Computed values

At the r²SCAN level, InS in No. 160 shows a calculated density of 4.44 g cm⁻³, an energy relative to competing phases of -41 meV/atom and a cohesive energy of the solid of 3.38 eV atom⁻¹. Experiment gives InS (Pnnm) a density of 5.18 g/cm³.
According to r²SCAN, PbCeN in No. 129 has a calculated density of 8.84 g cm⁻³, an energy relative to competing phases of -35 meV/atom, a cohesive energy of the solid of 5.03 eV atom⁻¹ and a Fermi-level density of states of 0.32 per eV per atom.
At the r²SCAN level, MnFeAl₂ in No. 139 shows a site magnetic moment (max.) of 3.24 Bohr magnetons, a Js of 0.00 T and an absolute spin polarisation at the Fermi level of 0.00 %. Experimentally, MnFeAl2 (alloy, Pm-3m) has a saturation moment per atom of 0.4725 μB (5 K, vibrating sample magnetometry).
At the r2SCAN+rVV10 level, GaI in No. 63 shows a G of 11 GPa and a modulus of elasticity of 28 GPa.